Calculated properties

Compound	Space group	System	Theory	Remark	Result	measured
infinite-layer SrCuO<sub>2</sub>	-	-	MGGAC	-	density of states N(E) averaged over approximately E<sub>F</sub> ± 0.2 eV 0.177 states/eV per atom; average Fermi velocity 6.753 10⁵ m/s	-
IrRh4Al5	P4/m	-	PBEsol	-	density of states N(E) averaged over approximately E<sub>F</sub> ± 0.2 eV 0.288 states/eV per atom; polycrystalline shear modulus in the Voigt-Reuss-Hill approximation 110.2 GPa; VRH Young's modulus 283.2 GPa; C<sub>11</sub> 362.0 GPa; C<sub>12</sub> 135.9 GPa; C<sub>13</sub> 159.8 GPa	-
Ba<sub>2</sub>AuCuP<sub>2</sub>	P-6m2	-	LDA	-	density of states N(E) averaged over approximately E<sub>F</sub> ± 0.2 eV 0.162 states/eV per atom	-
BaLaCa2Pt	P4/mmm	-	PBEsol	-	density of states N(E) averaged over approximately E<sub>F</sub> ± 0.2 eV 0.822 states/eV per atom; polycrystalline shear modulus in the Voigt-Reuss-Hill approximation 16.79 GPa; VRH Young's modulus 43.03 GPa; C<sub>11</sub> 56.14 GPa; C<sub>12</sub> 14.19 GPa; C<sub>13</sub> 18.55 GPa	-
ZrIrZnIn	F-43m	-	SCAN	-	density of states N(E) averaged over approximately E<sub>F</sub> ± 0.2 eV 0.142 states/eV per atom	-
VPtSSe<sub>3</sub>	Pm	-	rVV10	-	density of states N(E) averaged over approximately E<sub>F</sub> ± 0.2 eV 0.313 states/eV per atom; spin polarization near the Fermi level 57.98 %; polycrystalline shear modulus in the Voigt-Reuss-Hill approximation 23.93 GPa; VRH Young's modulus 61.00 GPa; largest atomic spin magnetic moment 1.026 Bohr magnetons; ν (Hill average) 0.275	-
beta-molybdenum monoboride	-	ε<sub>biax</sub> = +1% in the (010) plane	HSE06	-	density of states N(E) averaged over approximately E<sub>F</sub> ± 0.2 eV 0.338 states/eV per atom; average Fermi velocity 7.418 10⁵ m/s; energy relative to the unstrained structure 3.843 meV/atom; average in-plane stress (tensile positive) 6.229 GPa	-
Ga5PAsSb3	R3m	on the lattice of Al5PAsSb3	r2SCAN+rVV10	-	density of states N(E) averaged over approximately E<sub>F</sub> ± 0.2 eV 0.026 states/eV per atom	-
IrSnSe4	C2/m	-1.6% biaxial strain in the (100) plane	vdW-DF3-opt2	-	density of states N(E) averaged over approximately E<sub>F</sub> ± 0.2 eV 0.676 states/eV per atom	-
GaSbNP	P3m1	in the GaAlNP lattice	AM05	-	density of states N(E) averaged over approximately E<sub>F</sub> ± 0.2 eV 0.256 states/eV per atom	-
Ta2WSi2	P4/mbm	-	HSE06	-	density of states N(E) averaged over approximately E<sub>F</sub> ± 0.2 eV 0.389 states/eV per atom	-
CsNaHgF<sub>6</sub>	P312	-	PBEsol	-	density of states N(E) averaged over approximately E<sub>F</sub> ± 0.2 eV 1.203 states/eV per atom	-
W<sub>2</sub>Ru<sub>3</sub>Al	P4/mmm	-	HSE12s+SOC	-	density of states N(E) averaged over approximately E<sub>F</sub> ± 0.2 eV 0.680 states/eV per atom	-
titanium(II) telluride (TiTe)	P-6m2	-	HSE06	-	density of states N(E) averaged over approximately E<sub>F</sub> ± 0.2 eV 0.186 states/eV per atom; average Fermi velocity 2.654 10⁵ m/s	-
Bi2Pd	Fm-3m	-	PBEsol	-	density of states N(E) averaged over approximately E<sub>F</sub> ± 0.2 eV 0.337 states/eV per atom; average Fermi velocity 8.402 10⁵ m/s	-
YSc<sub>2</sub>InN	P4/mmm	-0.75% uniaxial strain parallel to [110]	HSE06	-	density of states N(E) averaged over approximately E<sub>F</sub> ± 0.2 eV 0.400 states/eV per atom; energy relative to the unstrained structure 0.764 meV/atom; σ (uniaxial, tension positive) -1.742 GPa	-
Hf<sub>2</sub>TaS<sub>2</sub>Se<sub>4</sub>	P3m1	-	rVV10	-	density of states N(E) averaged over approximately E<sub>F</sub> ± 0.2 eV 0.323 states/eV per atom	-
Ta<sub>2</sub>Pb	I4/mmm	-	PBEsol	-	density of states N(E) averaged over approximately E<sub>F</sub> ± 0.2 eV 0.427 states/eV per atom; average Fermi velocity 5.269 10⁵ m/s	-
Sc<sub>2</sub>HfRu<sub>3</sub>Si<sub>3</sub>	Amm2	-	PBEsol	-	density of states N(E) averaged over approximately E<sub>F</sub> ± 0.2 eV 0.365 states/eV per atom; polycrystalline shear modulus in the Voigt-Reuss-Hill approximation 103.3 GPa; VRH Young's modulus 261.3 GPa; ν (Hill average) 0.264; isotropic aggregate V<sub>P</sub> 6.351 km s⁻¹; polycrystalline transverse sound velocity 3.596 km s⁻¹	-
BaAl<sub>2</sub>Sn<sub>3</sub>	P6/mmm	-	WC	doubtful	density of states N(E) averaged over approximately E<sub>F</sub> ± 0.2 eV 0.526 states/eV per atom	-
Hf<sub>3</sub>CP<sub>2</sub>	Immm	-	optB86b-vdW	-	density of states N(E) averaged over approximately E<sub>F</sub> ± 0.2 eV 0.352 states/eV per atom	-
W<sub>5</sub>Al	P4/mmm	-	LDA	-	density of states N(E) averaged over approximately E<sub>F</sub> ± 0.2 eV 1.012 states/eV per atom	-
Ba<sub>2</sub>Bi<sub>3</sub>	Immm	ε<sub>biax</sub> = +1% in the (001) plane	PBEsol	-	density of states N(E) averaged over approximately E<sub>F</sub> ± 0.2 eV 0.467 states/eV per atom; energy relative to the unstrained structure 1.974 meV/atom; average in-plane stress (tensile positive) 0.825 GPa	-
Co<sub>2</sub>FeAl	Fm-3m	-	PBEsol+SOC	-	density of states N(E) averaged over approximately E<sub>F</sub> ± 0.2 eV 0.305 states/eV per atom; largest atomic spin magnetic moment 2.703 Bohr magnetons; largest single-atom μ<sub>orb</sub> (magnitude) 0.051 Bohr magnetons	CoFe0.5Al0.5 (Pm-3m): ordered moment 2.68 μB (film, 10 nm, for Fe, 300 K, XMCD sum rules)
Fe<sub>2</sub>Ni<sub>3</sub>Pt	P4/mmm	-	MS-PBEl	-	density of states N(E) averaged over approximately E<sub>F</sub> ± 0.2 eV 0.910 states/eV per atom; spin polarization near the Fermi level -55.64 %; largest atomic spin magnetic moment 2.846 Bohr magnetons	-
HfTa3Rh4	Cm	+1.6% biaxial strain in the (001) plane, other dimensions held	HSE06	-	density of states N(E) averaged over approximately E<sub>F</sub> ± 0.2 eV 0.519 states/eV per atom	-
ZrTi<sub>2</sub>Se<sub>6</sub>	P-3m1	-3.6% uniaxial strain parallel to [1-100]	r2SCAN+D3(BJ)	-	density of states N(E) averaged over approximately E<sub>F</sub> ± 0.2 eV 0.186 states/eV per atom; energy relative to the unstrained structure 10.10 meV/atom; σ (uniaxial, tension positive) -3.993 GPa	-
MoRu	P4/nmm	-	AM05	-	density of states N(E) averaged over approximately E<sub>F</sub> ± 0.2 eV 1.100 states/eV per atom; average Fermi velocity 3.371 10⁵ m/s	-
Mg<sub>2</sub>Pd	I4/mcm	-	WC	doubtful	density of states N(E) averaged over approximately E<sub>F</sub> ± 0.2 eV 0.261 states/eV per atom	-
Cd<sub>2</sub>HfZn<sub>3</sub>	P4/mmm	-	PBEsol	-	density of states N(E) averaged over approximately E<sub>F</sub> ± 0.2 eV 0.302 states/eV per atom; polycrystalline shear modulus in the Voigt-Reuss-Hill approximation 34.51 GPa; VRH Young's modulus 91.55 GPa; C<sub>11</sub> 116.1 GPa; C<sub>12</sub> 81.25 GPa; C<sub>13</sub> 74.56 GPa	-
TaNbPd2	P4mm	-	rev-vdW-DF2	-	density of states N(E) averaged over approximately E<sub>F</sub> ± 0.2 eV 0.738 states/eV per atom; average Fermi velocity 3.738 10⁵ m/s	-
HfRuCoZn	F-43m	in the HfRuCoAl lattice	PBEsol	-	density of states N(E) averaged over approximately E<sub>F</sub> ± 0.2 eV 1.016 states/eV per atom; average Fermi velocity 2.758 10⁵ m/s; largest atomic spin magnetic moment 0.000 Bohr magnetons; direction-averaged Drude plasma frequency 4.253 eV; mean ρ<sub>0</sub> × λ over crystal directions 9.289 10⁻¹⁶ Ω m²	-